First-principles data

## NiIrP (space group F4̄3m)
r2SCAN results
density: 11.93 g/cm³
energy above competing phases: -23 meV/atom
states at Fermi level: 0.51 per eV per atom

## Zr₄Tc (space group I4/m)
r2SCAN results
theoretical band gap: 0.00 eV

## Ag₂HgSnTe₄ (space group I4̄)
r2SCAN+rVV10 results
volume: 33.5 Å³/atom

## SrMnSb₂ (space group P4/nmm)
r2SCAN+DMFT at 600 K with a fixed double counting, paramagnetic, with an assumed rate for phonons results
remark: with mostly assumed scattering, and sensitive to the k-mesh
Seebeck coefficient at 600 K by DMFT: 13.4 μV/K

## BiAlTeO₆ (space group P312)
Meep, on r2SCAN+rVV10 with the gap of HSE06 results
efficiency of a flat lens's zone at 633 nm: 31.6 %

## LaPdSi₂(111) surface (space group Cmcm)
r2SCAN results
surface energy: 1.20 J/m2

## barium hexafluorostannate (space group R3̄)
rev-vdW-DF2 results
energy of formation: -3.19 eV/atom

## ordered Hf₀.₅Ti₀.₅N (space group P4/mmm)
r2SCAN+rVV10 results
energy of formation: -1.97 eV/atom

## CuMnVO₄ (space group Cmcm)
Boltzmann equation in r2SCAN+U results
mean width of the phonons, as a share of their frequency, at 300 K by the Boltzmann equation in r2SCAN+U: 22.23 %

## bismuth selenide chloride (space group Pnma)
HSE06, with r2SCAN's spin-orbit correction results
theoretical band gap in the photodiode: 1.89 eV

## Ca₂Rh₃Au (space group R3̄m)
r2SCAN results
energy of formation: -0.53 eV/atom

## Ni2Ir (space group Immm)
G0W0@r2SCAN results
lifetime of electrons at 2 eV by G0W0: 3.7 fs
inelastic mean free path of electrons at 2 eV by G0W0: 3.7 nm
inelastic mean free path of electrons at 5 eV by G0W0: 2.0 nm
lifetime of holes at 2 eV by G0W0: 2.2 fs
inelastic mean free path of holes at 2 eV by G0W0: 0.5 nm

## Fe2CoAl (space group F-43m)
phonons alone in PBEsol, with the spins held in order, at 300 K results
phonon-limited resistivity at 300 K: 12.35 μΩ cm
phonon-limited mean free path of electrons at 300 K: 14.8 nm

## titanium orthosilicate (space group Cmmm)
r2SCAN results
density: 4.26 g/cm³
energy above competing phases: 142 meV/atom
cohesive energy: 6.48 eV/atom

## RbSm(CO₃)₂ (space group C2/c)
r2SCAN+rVV10 results
bulk modulus: 63 GPa

## LiPtAl₂ (space group Fm3̄m)
r2SCAN results
energy of formation: -0.89 eV/atom

## 1T-zirconium disulphide (space group P3̄m1)
TASK results
theoretical band gap: 1.66 eV
measured: band gap 1.68 eV (1T)

## Hf₃N (space group R3̄c)
r2SCAN, for the best-conducting or the mean polarisation results
remark: above a zero of ε1 at 0.75 eV that is too damped to count
energy of the lowest plasmon for the best-conducting or the mean polarisation: 13.89 eV

## NbV₃O₈ (space group Cm)
Boltzmann equation in r2SCAN+U results
remark: without scattering by spins
ratio of the best direction's lattice thermal conductivity to the worst's at 300 K by the Boltzmann equation in r2SCAN+U: 1.65
lattice thermal conductivity in its worst direction at 300 K by the Boltzmann equation in r2SCAN+U: 5.22 W/(m K)
mean lattice thermal conductivity in r2SCAN+U at 300 K: 6.48 W/(m K)

## NaPrZn₇Al (space group Pmm2)
r2SCAN results
density: 5.73 g/cm³
energy above competing phases: 104 meV/atom
states at Fermi level: 0.46 per eV per atom

## Au₂SnSeS₂ (space group Cmc2₁)
HSE06+D3 results
theoretical band gap: 2.11 eV

## LaSnF7 (space group P21/c)
HSE06 results
theoretical least direct gap: 7.83 eV

## AgZnGaTe₃ (space group Cm)
HSEsol results
net moment: 0.00 μB/atom

## Ba₅YO₆ (space group C2/m)
r2SCAN results
volume: 19.6 Å³/atom

## ScTe2 (space group Immm)
r2SCAN+rVV10 results
density: 6.15 g/cm³
energy above competing phases: 56 meV/atom
cohesive energy: 4.22 eV/atom
states at Fermi level: 0.28 per eV per atom

## Mg(IO₃)₂·H₂O(010) surface (space group P2₁/c)
r2SCAN results
surface energy: 0.39 J/m2

## dimagnesium titanate (space group P4₁22)
r2SCANh results
electronic permittivity: 3.63
lowest optical vibration at Γ: 129 cm⁻¹
highest vibration at Γ, with the longitudinal shift: 797 cm⁻¹

## Na3InO3 (space group P-1)
r2SCAN results
energy of formation: -1.62 eV/atom

## MgV₄W₅ (space group P4/mmm)
r2SCAN, from the Fermi surface results
mean plasma frequency: 4.58 eV

## TiSb₂H (space group R3m)
optB86b-vdW results
net moment: 0.00 μB/atom

## BaSr₂(PO₄)₂ (space group R3̄m)
HSE06 results
net moment: 0.00 μB/atom

## Sr₂InTaO₆ (space group I4/m)
HSE06 results
theoretical least direct gap: 5.92 eV
measured: Sr2InTaO6 (P21/c): band gap 3.84 eV (powder, diffuse reflectance)